Simulation summary

r²SCAN+D3(BJ)-ATM predicts that Ca3Ga2O6 (I4/mmm) (under 9 GPa) (remark: without LO-TO splitting) has an ω_max(Γ) of 753 cm^-1.
MACE-MPA-0 (machine-learned potential) gives Ga5AlSb6 (R3) (remark: without LO-TO splitting) an ω_max(Γ) of 282 cm^-1.
HISS gives CsZn4BiAs2 (P4/mmm) (under uniaxial strain of +2% in the [001] direction, other dimensions fixed) (remark: without LO-TO splitting) an ω_max(Γ) of 223 cm^-1.
DFT (PBEsol) gives Ta3In (P4/mmm) (remark: without LO-TO splitting) an ω_max(Γ) of 184 cm^-1.
PET-OMat-S (machine-learned potential) predicts that BeHgZn2S4 (I-42m) (remark: without LO-TO splitting) has an ω_max(Γ) of 516 cm^-1.
PET-OMat-S (machine-learned potential) predicts that LaAuGa6 (P4/mmm) ((100) biaxial strain, ε = -1%) (remark: without LO-TO splitting) has an ω_max(Γ) of 245 cm^-1.
DFT (r2SCAN) predicts that Hg2Zn4S5Se (R3m) (+1% biaxial strain in the (0001) plane) (remark: without LO-TO splitting) has an ω_max(Γ) of 332 cm^-1.
HSE12s predicts that Cs2RbKF4 (P2/m) (on the lattice of Cs2RbTlF4) (remark: without LO-TO splitting) has an ω_max(Γ) of 236 cm^-1.
r²SCAN+D3(BJ) predicts that Li3PO4 (P-3m1) (remark: without LO-TO splitting) has an ω_max(Γ) of 1053 cm^-1. Experimentally, Li3PO4 (Pnma) has a highest zone-centre phonon of 1153 cm⁻¹ (powder, infrared absorption).
hybrid DFT (HSE06) gives HfMoN (P4/nmm) (remark: without LO-TO splitting) an ω_max(Γ) of 597 cm^-1.
EAM (force field) gives Ta6NiPt3 (Amm2) (ε_biax = +1.5% in the (100) plane, all other strains zero) (remark: without LO-TO splitting) an ω_max(Γ) of 165 cm^-1.
DFT (PBEsol) gives InAl2P2As (Cm) (remark: without LO-TO splitting) an ω_max(Γ) of 435 cm^-1.
DFT (r2SCAN) predicts that PbHg4S4Se (R3m) (cell parameters taken from CdHg4S4Se) (remark: without LO-TO splitting) has an ω_max(Γ) of 272 cm^-1.
DFT (PBEsol) gives PbSi3CGe3 (Amm2) (remark: without LO-TO splitting) an ω_max(Γ) of 637 cm^-1.
HISS gives NiCu (Pm-3m) (remark: without LO-TO splitting) an ω_max(Γ) of 264 cm^-1.
r²SCAN+D3(BJ) gives TaSe2 (R-3m) (+1.12% shear strain between [1-100] and [11-20]) (remark: without LO-TO splitting) an ω_max(Γ) of 269 cm^-1.
rVV10 predicts that GeSnS3Se (Pm) (remark: without LO-TO splitting) has an ω_max(Γ) of 319 cm^-1.
DFT (r2SCAN) gives KBiNb2O6 (P4mm) (remark: without LO-TO splitting) an ω_max(Γ) of 623 cm^-1.
DFT (r2SCAN) predicts that ordered BeS0.5Te0.5 (I-42d) ((001) biaxial strain, ε = +3.6%) (remark: without LO-TO splitting) has an ω_max(Γ) of 557 cm^-1.
MACE-MPA-0+D3(BJ) (machine-learned potential) gives CaZn5S4Se2 (P3m1) (remark: without LO-TO splitting) an ω_max(Γ) of 324 cm^-1.
Stillinger-Weber (force field) predicts that CdHg3Zn2Te6 (P3m1) (remark: without LO-TO splitting) has an ω_max(Γ) of 264 cm^-1.
DFT (r2SCAN) predicts that ScSnTe (P4/nmm) (-1% biaxial strain in the (001) plane) (remark: without LO-TO splitting) has an ω_max(Γ) of 188 cm^-1.
hybrid DFT (HSE06) predicts that Y2ZnGeN4 (I-4) (remark: without LO-TO splitting) has an ω_max(Γ) of 694 cm^-1.
DFT (PBEsol) gives SrBiAsO6 (P312) (ε_biax = +2.4% in the (0001) plane, all other strains zero) (remark: without LO-TO splitting) an ω_max(Γ) of 615 cm^-1.
DFT (PBEsol) predicts that MgGa2SiN4 (Pmm2) (remark: without LO-TO splitting) has an ω_max(Γ) of 880 cm^-1.
DFT (r2SCAN) predicts that Hf6PtAl2 (P-62m) (under 4 GPa) (remark: without LO-TO splitting) has an ω_max(Γ) of 333 cm^-1.
DFT (r2SCAN) predicts that Zn5Pb (R32) (cell parameters taken from Ni5Pb) (remark: without LO-TO splitting) has an ω_max(Γ) of 284 cm^-1.
DFT (r2SCAN) gives ScGaAl3As5 (Imm2) (remark: without LO-TO splitting) an ω_max(Γ) of 386 cm^-1.
DFT (PBEsol) gives KBa2BiO5 (Immm) (ε_biax = -3% in the (010) plane, all other strains zero) (remark: without LO-TO splitting) an ω_max(Γ) of 654 cm^-1.
r²SCAN+D3(BJ) predicts that TeBr3 (Cm) (remark: without LO-TO splitting) has an ω_max(Γ) of 227 cm^-1.
DFT (r2SCAN) predicts that K2NaBi (P63/mmc) (remark: without LO-TO splitting) has an ω_max(Γ) of 148 cm^-1.
DFT (PBEsol) predicts that BaAlGaTe4 (P-42m) (remark: without LO-TO splitting) has an ω_max(Γ) of 323 cm^-1.